DFT results

When L10 FeNi (shear strain of +2.4% between the [001] and [100] directions) is calculated with EAM (force field), the lowest q = 0 optical phonon frequency ν_opt (minus sign if imaginary) is 196.5 1/cm. When MoSiV (space group Ima2) (at the lattice parameters of TiMoSi) is calculated with LDA (VWN), the calculated bandgap energy is 0.0 eV. When CMoNZr (space group P-6) is calculated with r²SCAN+SOC, the N(E) within ~0.4 eV of EF is 0.438 states/eV per atom. We ran Stillinger-Weber (force field) on HgSeTe2Zn2 (space group Imm2) (uniaxial strain ε = -0.5% along [010]) (remark: without LO-TO splitting) and found that its highest-frequency Γ mode without LO–TO splitting is 301 1/cm. We ran HSE06 on AlB3N3Sb (space group Cm) and found that its N(E) within ~0.2 eV of EF is 0.083 states/eV per atom. We ran TPSS on MgPt4Sb4Y3 (space group P-43m) (remark: doubtful: it includes the strain energy of another functional's geometry) and found that its mixing enthalpy with respect to F-43m MgPtSb and F-43m YPtSb is 21.71 meV atom⁻¹. When Al6MoZr (space group P4/mmm) is calculated with HISS, the mean atomic volume is 16 Å³/atom. When Be2HgZnTe4 (space group P3m1) is calculated with PBEsol+U, the elastic Debye temperature θD is 219.7 K. When CuGa3P2Se2 (space group P-4m2) is calculated with PET-OMAD-S (machine-learned potential), the mean atomic volume is 21 Å³/atom. We ran PBEsol on RhIn2 (space group Fm-3m) (remark: without LO-TO splitting) and found that its highest-frequency Γ mode without LO–TO splitting is 168 1/cm. When InNSc2Y (space group P4/mmm) is calculated with PBEsol, the incompressibility is 106 GPa. When KNa2POS3 (space group Cm) is calculated with DD-PBE0, the calculated Eg^dir is 5.598 eV. When AgBaNaPbSe4 (space group I-4) is calculated with HISS, the mean atomic volume is 30 Å³/atom. When B2ScW (space group Amm2) is calculated with optB88-vdW, the N(E) within ~0.2 eV of EF is 0.346 states/eV per atom and the mean magnitude of the group velocity on the Fermi surface is 4.707 10⁵ m/s. We ran DD-r²SCANH on Li2S2Sr (space group P-3m1) and found that its calculated bandgap energy is 5.0 eV. We ran r2SCAN on ordered In0.25Ga0.5Al0.25P (space group P-42m) and found that its mean high-frequency relative permittivity is 8.922 and its zero-frequency electronic refractive index (directional average) is 2.987. We ran OFR2 on AlPdTe4 (space group C2/m) (remark: doubtful: it includes the strain energy of another functional's geometry) and found that its ΔEf is -0.3 eV per atom. We ran MACE-MPA-0+D3(BJ) (machine-learned potential) on Cs2Se4TlV (space group I-42m) (uniaxial strain ε = -0.75% along [110]) and found that its mean atomic volume is 34 Å³/atom. We ran PBEsol+D3(BJ) on LaLuO3 (space group Pnma) ((001) biaxial strain, ε = +1%) and found that its calculated bandgap energy is 4.1 eV. In the lab, LaLuO3 (Pnma) shows an optical gap of 5.6 eV (at an unstated temperature, on a single crystal). We ran HSE06 on Br2CdCl2K2 (space group I4/mmm) (at the lattice parameters of Rb2CdCl2Br2) (remark: without LO-TO splitting) and found that its highest-frequency Γ mode without LO–TO splitting is 219 1/cm. We ran rVV10 on S3Se3SnW2 (space group Cm) ((001) biaxial strain, ε = -1.6%) and found that its strain energy is 4.213 meV atom⁻¹ and its half-trace of the in-plane stress tensor (compression negative) is -2.044 GPa. We ran PBEsol+U on ordered Mg0.2Hg0.6Zn0.2Te (space group R3m) (pressure: 6 GPa) (remark: doubtful: the gap is so narrow that the bands may be crossed or inverted) and found that its calculated bandgap energy is 0.1 eV. When MoNTa (space group P4/nmm) is calculated with rev-vdW-DF2 (remark: without LO-TO splitting), the highest-frequency Γ mode without LO–TO splitting is 601 1/cm. We ran PET-OMat-S (machine-learned potential) on Mo2N3Zr (space group P4/mmm) (remark: without LO-TO splitting) and found that its highest-frequency Γ mode without LO–TO splitting is 611 1/cm. We ran LAK on CrGe2 (space group P6222) and found that its calculated Eg^dir is 0.625 eV. When ordered ZnSi0.5Ge0.5P0.5As1.5 (space group P1) is calculated with r2SCAN, the ΔEf is -0.3 eV per atom. We ran HSE06 on K2CaCd2Te4 (space group C2/m) and found that its calculated Eg^dir is 2.103 eV. When O2Os (space group P42/mnm) is calculated with HISS, the N(E) within ~0.2 eV of EF is 0.118 states/eV per atom. When MgTl2SiSe4 (space group I-42m) (+2% biaxial strain in the (001) plane, other dimensions held) is calculated with PBEsol, the strain energy is 4.024 meV atom⁻¹ and the half-trace of the in-plane stress tensor (compression negative) is 1.194 GPa. When ordered CsK0.5Rb0.5Te (space group P-4m2) is calculated with MACE-MPA-0 (machine-learned potential), the arithmetic mean of the Voigt and Reuss shear moduli is 3.22 GPa, the VRH Young's modulus is 8.84 GPa, the c11 is 15.94 GPa, the c12 is 11.35 GPa, the c13 is 8.16 GPa and the c33 is 19.12 GPa. We ran rSCAN on RhV2W (space group P4/mmm) and found that its ΔEf is -0.2 eV per atom. We ran WC on GeTiV (space group Pmm2) and found that its calculated bandgap energy is 0.0 eV.